At the MACE-MPA-0+D3(BJ) (machine-learned potential) level, Ga7AlN8 (Cm) shows a heat of formation of -0.75 eV/atom.

According to GGA-PBEsol, Zr3Ag3Au2 (No. 25) has a heat of formation of -0.18 eV/atom.

At the GGA-PBEsol level, KSrNbSbO6 (No. 216) shows a heat of formation of -2.27 eV/atom.

According to PBE+D3, orthorhombic silicon disulfide (remark: doubtful: it includes the strain energy of another functional's geometry) has a heat of formation of -0.74 eV/atom. In the lab, it shows a formation enthalpy of -250.6 kJ/mol (298 K).

At the GGA-PBEsol level, InSbO4 (P-4m2) shows a heat of formation of -1.40 eV/atom.

At the SCAN level, MoO3-II (P21/m) (remark: doubtful: it includes the strain energy of another functional's geometry) shows a heat of formation of -2.10 eV/atom. Measurements on MoO3 (Pnma) find a formation enthalpy of -745.3 kJ/mol, or -1.931 eV/atom (298 K, Kubaschewski thermochemical tables).

According to GGA-PBE, NbPtSe4 (No. 10) (remark: doubtful: it includes the strain energy of another functional's geometry) has a heat of formation of -0.44 eV/atom.

At the rVV10 level, SbNbS4 (No. 187) shows a heat of formation of -0.54 eV/atom.

At the GGA-PBE level, LuV6Si6 (No. 191) shows a heat of formation of -0.51 eV/atom.

According to MACE-MPA-0 (machine-learned potential), Mg2Zn (R32) has a heat of formation of 0.00 eV/atom.

At the PET-OMAD-S (machine-learned potential) level, ScTaB4 (No. 47) shows a heat of formation of -0.92 eV/atom.

According to MACE-MPA-0 (machine-learned potential), Ga2AlBP4 (Pm) has a heat of formation of -0.28 eV/atom.

At the DFT-LDA level, CuSe (Cmcm) (remark: doubtful: it includes the strain energy of another functional's geometry) shows a heat of formation of -0.10 eV/atom. In experiments on it, the formation enthalpy is -36.8 kJ/mol (β, 298 K).

According to r²SCAN, zinc-blende boron phosphide has a heat of formation of -0.49 eV/atom. In experiments on it, the formation enthalpy is -115.5 kJ/mol (298 K, fluorine combustion calorimetry).

At the PBE+D3(BJ) level, Ag5CuSn2 (Pmm2) (remark: doubtful: it includes the strain energy of another functional's geometry) shows a heat of formation of 0.03 eV/atom.

At the GGA-PBE level, rock-salt titanium nitride shows a heat of formation of -1.69 eV/atom. In the lab, it shows a formation enthalpy of -336 kJ/mol (NaCl type, 298 K).